Lattice constant a, by material and method

### Mg3Hg (P63/mmc)
| source | value | notes |
|---|---|---|
| DFT-PBE | 6.292 Å | calculated |
| experiment | 4.868 Å | Na3As type |
| experiment | 4.83 Å | Na3As type |
| experiment | 4.86 Å | Na3As type |
| experiment | 4.87 Å | DO18 |

### Na2AuSn3 (P63/mmc)
| source | value | notes |
|---|---|---|
| DFT (r2SCAN) | 9.681 Å | calculated |
| experiment | 9.585 Å | single crystal, single-crystal X-ray diffraction |

### CsYbSe2 (P63/mmc)
| source | value | notes |
|---|---|---|
| hybrid DFT (HSE06) | 4.172 Å | calculated |
| experiment | 4.148 Å | single crystal, 298 K, single-crystal X-ray diffraction |
| experiment | 4.147 Å | hexagonal delafossite-type, AA stacking, single crystal, 100 K, single-crystal X-ray diffraction |
| experiment | 4.154 Å | tabulated as the in-plane octahedron edge |

### SrCd2Sb2 (P-3m1)
| source | value | notes |
|---|---|---|
| vdW-DF3-opt2 | 4.741 Å | calculated |
| DFT-PBE | 4.794 Å | calculated |
| DFT (r2SCAN) | 4.751 Å | calculated |
| SCAN | 4.713 Å | calculated |
| DFT (LDA) | 4.645 Å | calculated |
| experiment | 4.709 Å | diffraction |

### CeCo12B6 (R-3m)
| source | value | notes |
|---|---|---|
| DFT-PBEsol | 9.311 Å | calculated |
| experiment | 9.479 Å | SrNi12B6 type, 298 K |
| experiment | 9.469 Å | SrNi12B6 type, 298 K |

### β-CaB2H8 (P42/m)
| source | value | notes |
|---|---|---|
| DFT-PBEsol | 6.561 Å | calculated |
| DFT (r2SCAN) | 6.655 Å | calculated |
| hybrid DFT (HSE06) | 6.814 Å | calculated |
| experiment | 6.947 Å | β |
| experiment | 6.88 Å | powder, synchrotron X-ray diffraction |

### Cs2NaUCl6 (Fm-3m)
| source | value | notes |
|---|---|---|
| DFT-PBEsol | 10.85 Å | calculated |
| experiment | 10.935 Å | - |

### ScIr3C (Pm-3m)
| source | value | notes |
|---|---|---|
| DFT (r2SCAN) | 4.12 Å | calculated |
| experiment | 3.994 Å | filled Cu3Au type, slightly carbon-deficient ScIr3C1-x, in equilibrium with ScIr2 and C |